r2SCAN run on NiMo3W2 [No. 8] finished: formation energy = 0.31 eV per atom
mBEEF run on LiNiAs [No. 216] finished: computed band gap = 0.00 eV
r2SCAN run on TlYbF3 [Pm-3m] finished: onset of strong absorption (10 per μm) = 5.057 eV, reflectance at 589 nm = 7.794 %, refractive index at 589 nm = 1.775, extinction coefficient at 589 nm = 0.000, refractive index at 193 nm = 2.164, extinction coefficient at 193 nm = 0.885
PET-OMat-S (machine-learned potential) run on Cu3NiCo [No. 42], Fmm2 atomic arrangement finished: formation energy = 0.04 eV per atom
WC run on YLaO3 [No. 148], external pressure of 9 GPa finished: computed band gap = 3.95 eV
MACE-MPA-0 (machine-learned potential) run on Ag6Ti2HfMg3 [No. 65] finished: lowest optical phonon at the zone centre (negative if imaginary) = 61.65 cm⁻¹
r2SCAN run on Zn3Sb2 [No. 164] finished: density = 6.595 g/cm³, mean distance to the nearest neighbour = 2.763 Å, lattice constant a = 4.214 Å, lattice constant c = 7.197 Å, shortest distance from Zn to another atom = 2.725 Å; vs measured: Zn3Sb2 (orthorhombic): density 6.33 g/cm³
rVV10 run on WMoTa2S8 [No. 25] finished: volume = 19.3 Å³ per atom
r2SCAN run on Ag2ScO4 [No. 88], +1.5% axial strain in the [001] direction (remark: doubtful: the average over energy may be far from the value at the Fermi level itself, and can even change the other way) finished: density of states within about 0.4 eV of the Fermi level = 0.510 states/eV per atom
GLLB-SC run on Mg2BeSeTe2 [No. 44] finished: computed band gap = 3.24 eV
PET-MAD-S 1.6 (machine-learned potential) run on InAlSr6O2 [No. 225] finished: volume = 28.2 Å³ per atom
HSE06 run on SnSc3O [No. 221] finished: computed band gap = 0.00 eV
PBEsol run on RhNi4 [I4/mmm], +2% biaxial strain in the (001) plane, other dimensions held finished: density of states within about 0.2 eV of the Fermi level = 1.676 states/eV per atom, spin polarisation near the Fermi level = -56.57 %, largest spin moment on one atom = 0.688 μB, orbital moment of the most magnetic element = 0.057 μB, energy relative to the unstrained cell = 13.00 meV/atom, mean in-plane stress, positive in tension = 9.216 GPa
r2SCAN run on AlIr6Zn5 [No. 71] finished: lattice constant a = 4.240 Å, lattice constant b = 6.008 Å, lattice constant c = 12.72 Å, density = 15.45 g/cm³, mean distance to the nearest neighbour = 2.586 Å, shortest distance from Ir to its first shell of neighbours = 2.576 Å
r2SCAN-L run on Cu2SrO3 [No. 65] finished: computed band gap = 0.00 eV
HSE06 run on CdGaFe6 [No. 123], same cell size and shape as Fe6GaIn (remark: doubtful: it relaxed to a cell whose proportions differ from the given one's by over 8%) finished: density of states within about 0.2 eV of the Fermi level = 0.369 states/eV per atom, spin polarisation near the Fermi level = -32.85 %, shear modulus (Hill average) = 39.80 GPa, Young's modulus (Hill average) = 106.6 GPa, elastic constant C11 = 163.2 GPa, elastic constant C12 = 71.40 GPa
r2SCAN+D3(BJ) run on C6H10BrNPbS2 [No. 2] (remark: doubtful) finished: electron effective mass = 1.86 electron masses
r2SCAN run on Bi2S3 [P31c], +0.8% biaxial strain in the (0001) plane finished: electron effective mass = 0.26 electron masses; vs measured: Bi2S3 (Pnma): electron mass 0.76 m_e (polycrystal, 3.4e+19 carriers per cm³, 295 K)
MACE-MPA-0 (machine-learned potential) run on LiAlO2 [I-42d], I-4 order finished: energy relative to the I-42d order = 0.000 meV/atom
r2SCAN run on ZrW3O8 [Cm], on the lattice of ZrTi3O8 finished: computed band gap = 0.00 eV
r2SCAN+D3(BJ) run on CH3Cl3Sn [No. 62] finished: volume = 19.5 Å³ per atom; vs measured: volume 20.38 Å³/atom (293 K, diffraction)
LDA run on ZnInI3 [No. 12] finished: volume = 34.6 Å³ per atom
AM05 run on Mg6FeGe2 [No. 189] finished: volume = 18.7 Å³ per atom
r2SCAN+D3(BJ) run on PtSnTiSe6 [No. 146] finished: formation energy = -0.67 eV per atom
r2SCAN+SOC run on ZnRu3Hf4 [No. 123] finished: density of states within about 0.2 eV of the Fermi level = 0.206 states/eV per atom
MACE-MPA-0 (machine-learned potential) run on SnMg7 [No. 187] finished: formation energy = -0.05 eV per atom
r2SCAN run on CsLaCdSe3 [Cmcm] finished: formation energy = -1.67 eV per atom
r2SCAN run on Ir2TaYSb2 [No. 31] finished: hole mass (harmonic mean over directions) = 0.477 m_e
HSE06+BSE run on CClN [No. 107] finished: binding energy of the lowest direct exciton = 3.838 eV, energy of the lowest bright exciton = 4.281 eV, refractive index at 589 nm with excitons = 1.637
MACE-MPA-0 (machine-learned potential) run on Ca2Ag2Ni7Au [Pm] finished: lowest optical phonon at the zone centre (negative if imaginary) = 66.73 cm⁻¹
HSE06+D3(BJ) run on C2N2O6S2 [No. 15], external pressure of 6 GPa (remark: without LO-TO splitting) finished: highest zone-center phonon = 1809 cm⁻¹
r2SCAN run on NbBiO4 [No. 36], +1% axial strain in the [010] direction finished: hole mass (harmonic mean over directions) = 1.477 m_e, energy relative to the unstrained cell = 0.323 meV/atom, uniaxial stress, positive in tension = 1.113 GPa